Simulation summary

formula, symmetry, system, observed, theory, remark, result
"free-standing α-Al2O3(01-12) thin film (corundum, R-3c, 8 cation layers)", -, "Miller indices referred to a 4.8 × 4.8 × 13.0 Å cell, 2 HF adsorbed per 24 Å² surface cell on each side", -, r²SCAN+rVV10, not checked against measurements, "mean Bader charge of the cations in cation layer 1, counted inward from the surface and averaged over the two faces 2.53 e; mean Bader charge of the cations in cation layer 2, counted inward from the surface and averaged over the two faces 2.52 e; mean Bader charge of the cations in cation layer 3, counted inward from the surface and averaged over the two faces 2.52 e; mean Bader charge of the cations in cation layer 4, counted inward from the surface and averaged over the two faces 2.52 e"
HfZrO4, Pc, "vacancy of O next to a vacancy of Zr, polar orthorhombic phase, Hf and Zr in alternate (001) planes, charge -1, spin 1/2, on the O site with 1 Hf and 2 Zr at a mean 2.11 Å, about C1 symmetry, nucleus: Hf with 7 O at 2.04 to 2.26 Å, 2.09 Å from the atom with the most spin", -, PBEsol on HSE06 geometries, this charge is never the stable one, site spin magnetisation (Voronoi-cell integration) -0.011 electrons
4H-carborundum, -, "nearest-neighbor F(C)–O(i) pair, 4H, q = +1, Cs symmetry", -, HSE06 at r²SCAN's lattice, -, mean O–Si distance (defect O to 2 Si neighbours) 1.635 Å; mean F–Si distance (defect F to 2 Si neighbours) 1.748 Å
second transition state in the aqueous cleavage of the Si-O bond of Si(OH)3-OH by HF, -, "no further explicit waters, etchant at 1 mol/L, associative path; at this point: Si-O breaks", -, B3LYP-D4/C-PCM, -, Si–O(leaving group) distance 2.187 Å; imaginary-mode frequency ν_i (magnitude) 76 cm-1
reaction Ni(CH2CHCH2)(Cp)* + H* → Ni(CH2CHCH2)* + CpH* on Al/Ni-terminated NiAl(110), -, -, -, harmonic transition-state theory on rev-vdW-DF2, "this method missed its lab check on barriers; the path may rise further; only an estimate, as no saddle converged", log10 of the forward rate constant in site⁻¹ s⁻¹ at 200 °C and unit coverages -6.3; log10 of the forward rate constant in site⁻¹ s⁻¹ at 300 °C and unit coverages -3.0; log10 of the forward rate constant in site⁻¹ s⁻¹ at 400 °C and unit coverages -0.8; base-10 logarithm of the per-site reverse rate constant in s⁻¹ at 300 °C and unit coverages -6.3
Al2YSi2, "P-3m1, No. 164", -, "a = 4.195, c = 6.581 Å (powder, X-ray diffraction)", DFT (r2SCAN), -, unit-cell parameter a 4.179 Å; c 6.616 Å
surface decomposition of MoCl5* to MoCl4* + Cl* on the Si termination of tetragonal-phase MoSi2(112), -, -, -, harmonic transition-state theory on rev-vdW-DF2, this method missed its lab check on barriers, log10 of the rate constant of the forward reaction in s⁻¹ at 200 °C 12.0; log10 of the rate constant of the forward reaction in s⁻¹ at 300 °C 12.2; log10 of the rate constant of the forward reaction in s⁻¹ at 400 °C 12.3; base-10 logarithm of the per-site reverse rate constant in s⁻¹ at 300 °C and unit coverages 6.6; log10 of the probability of reaction per surface impingement from the gas at 300 °C 0.0
"(La, Nb) co-doped monoclinic ZrO2 (P21/c) with 6.25% La and 6.25% Nb on the cation sites", -, "unstressed, disorder represented by a single Zr28La2Nb2O64 quasirandom cell", -, hybrid DFT (HSE06), -, one third of the trace of the static dielectric tensor at fixed strain 21.5; smallest principal component of the clamped static dielectric tensor 17.5; intermediate principal static κ at fixed strain 22.3; largest eigenvalue of the static dielectric tensor at fixed strain 24.8
monoclinic hafnium(IV) oxide, -, "Ti(i), charge +3, spin 1/2, about C1 symmetry, nucleus: Hf with 7 O at 2.02 to 2.28 Å, 3.44 Å from the atom with the most spin", -, hybrid DFT (HSE06), hardly checked against measurements for such a metal; the isotropic part lacks core polarization, principal component of A(¹⁷⁷Hf) with the smallest absolute value 5.68 MHz; intermediate-magnitude principal value of the ¹⁷⁷Hf hyperfine tensor 5.80 MHz; ¹⁷⁷Hf HFC principal value A_ii (greatest in magnitude) 6.71 MHz
amorphous In-Ga-Zn-O (In:Ga:Zn = 2:1:3), -, "O atom (bonded to 1 In and 3 Zn at 1.97 to 2.14 Å), quenched, defect-free, sample ID 1", -, HSE06 on r²SCAN geometries, such values missed their lab check; a learned potential made the glass, ¹⁷O quadrupole coupling constant (C_Q) -2.58 MHz
aqueous-phase oxidation by H2O2 of the Si-H bond in silicon modeled as a Si(SiH3)2F-H cluster, -, "3 extra explicit H2O, [etchant] = 1 M, multistep oxidation pathway", -, ωB97M-V/SMD//B3LYP-D4, this method missed its lab check, "free energy of activation ΔG_act (25 °C, max. rise from reactants or any prior minimum) 105.2 kJ/mol; log10 of the Eyring rate constant per bond (s⁻¹) at 25 °C and 1 M etchant -5.6; log10 of the bimolecular Eyring rate constant per bond (L mol⁻¹ s⁻¹, 25 °C, dilute limit) -5.6"
elemental tantalum, "Im-3m, No. 229", Ta-site Ni at the energy barrier top for 1/2[1-11] shear on (110), -, RPBE on r²SCAN geometries, not checked against measurements, segregation energy at the site closest to the fault plane (negative = bound) -0.072 eV
wurtzite GaN with 8.33% Mg on the cation sublattice and 8.33% O on the anion sublattice, -, "unstressed, disorder represented by a single Ga44Mg4N44O4 quasirandom cell", -, hybrid DFT (HSE06), not checked against measurements, stiffened longitudinal acoustic velocity along c 8.02 km s⁻¹
"thermal-mode ALD of TaSi2, step 1 TaCl5, step 2 SiH2Cl2, on the Si-terminated TaSi2(10-12) growth surface", -, "doses: 10 Pa for 2 s then 100 Pa for 10 s, with 5 s purges", -, a mean-field microkinetic model on r²SCAN+rVV10//rev-vdW-DF2 (worse than guessing on published processes), "this model missed its lab check; some by-products' volatility is assumed; saturation is unsure, as dense layers rebuild the surface; no growth of TaSi2; that may be false, as this functional puts deposition too far uphill", net Si atom uptake per ALD cycle at 100 °C 0.00 atoms/nm²; net Ta atom uptake per ALD cycle at 100 °C 0.00 atoms/nm²; net Si atom uptake per ALD cycle at 200 °C 0.00 atoms/nm²; net Ta atom uptake per ALD cycle at 200 °C 0.00 atoms/nm²; net Si atom uptake per ALD cycle at 300 °C 0.00 atoms/nm²; net Ta atom uptake per ALD cycle at 300 °C 0.00 atoms/nm²
bare Rh(111), -, "reaction MoF6 → MoF5* + F* (dissociative adsorption), 0.99 nm² cell", -, r²SCAN+rVV10, r2SCAN+rVV10's magnetism here may be an artefact, net Bader charge of the reacting Mo atom at the saddle point 2.51 e; net Bader charge of the reacting F atom at the saddle point -0.65 e
amorphous In-Ga-Zn-O (In:Ga:Zn = 5:1:6), -, "Ga atom (bonded to 4 O; 3.90 Å from the defect) at interstitial H (charge +1; as a hydroxyl; nearest metals Zn at 2.5 Å, Zn at 2.6 Å, In at 2.7 Å, In at 3.0 Å and Zn at 3.3 Å)", -, DFT (r2SCAN), "such values missed their lab check; a learned potential made the glass; the sign means little, as η is near 1", ⁷¹Ga C_Q 18.5 MHz; asymmetry parameter η of the electric field gradient tensor 0.92
boron nitride, "P63/mmc, No. 194", "layered hexagonal structure, in tension along [0001], other stresses relaxed", -, r²SCAN+rVV10, -, "lowest vibrational frequency of a small supercell strained 12.5% in tension (rigid translations removed, imaginary shown as negative) 0.62 THz"
a-Ga-Zn-O (cation ratio Ga:Zn = 5:1), -, "Ga atom (with a share of the trapped electrons; neighbours O at 1.94, 1.96, 1.96 and 1.98 Å; nearest metal Ga at 2.58 Å; 1.76 Å from the defect) at an O vacancy (charge 0; the missing O was bonded to 2 Ga and 1 Zn; nearest metals Ga at 1.6 Å, Ga at 1.8 Å, Zn at 2.5 Å, Ga at 3.0 Å and Ga at 3.3 Å)", -, HSE06 ΔSCF on r²SCAN geometries, not checked against measurements; a learned potential made the glass, Ga 2p BE shift vs. mean Ga BE of the defect-free film -0.34 eV
t-Hf0.5Zr0.5O2:Y (P42/nmc) with 18.8% Y on the cation sublattice and 4.69% charge-compensating V_O on the O sublattice, -, "unstressed, disorder represented by a single Hf13Zr13Y6O61 quasirandom cell", -, DFT-LDA, "not checked against measurements; the tetragonal cell is distorted, and is tetragonal only on average; nearer to cubic than to tetragonal", ⟨ε_∞⟩ 5.14
fluorinated bixbyite In2O3(111) slab with 10.1 F atoms per nm² of surface, -, surface In atom (bonded to 3 O and 3 F; 1.9 Å below the surface's top heavy atom; one of 3 alike), -, r²SCAN ΔSCF on r²SCAN+rVV10 geometries, "its lab check passed, but had no case like this; one of several forms of this termination; its calibration, in a metal, may not carry over", In 3d5/2 core-electron binding energy (CEBE) relative to vacuum after calibration to a single measured line 451.32 eV
"free-standing ZrO2 slab (parent phase: tetragonal P42/nmc, orientation: (001), cation layers: 6)", -, "indexed with a = 3.6 Å, b = 3.6 Å, c = 5.2 Å, clean slab biaxially strained by +3%, symmetry fixed", -, r²SCAN+rVV10, not checked against measurements; keeps its phase only while its symmetry is held, "surface stress σ_s parallel to the 5.24 Å side of the cell (+ tensile, − compressive) 0.56 N/m; in-plane surface stress normal to the 5.24 Å lattice vector (positive = tensile) 0.56 N/m; magnitude of the surface stress f_xy (x along the 5.24 Å cell edge) 5.95 N/m"
free pair of neutral strontium and antimony atoms, -, "different orbitals for different spins, lowest state found", -, scalar-relativistic r²SCAN, -, net number of unpaired electrons at 1.3 Å 1; net number of unpaired electrons at 1.4 Å 1; net number of unpaired electrons at 1.5 Å 1; net number of unpaired electrons at 1.6 Å 1; net number of unpaired electrons at 1.8 Å 1; net number of unpaired electrons at 2 Å 1
palladium interstitial in amorphous WN, -, "inserted into the largest voids, then relaxed, average over sites", -, RPBE on r²SCAN geometries, not checked against measurements; a learned potential made the glass; the glass settled further at some sites, incorporation energy with respect to bulk Pd 1.02 eV
SnF4 bulk, I4/mmm, etch reaction SnF4(s) + 2 CH4(g) → SnF2(CH3)2(g) + 2 HF(g), -, ωB97M-V//r²SCAN+rVV10, only r2SCAN+rVV10 has a lab check's verdict, "overall reaction energy, normalized per atom removed 2.84 eV"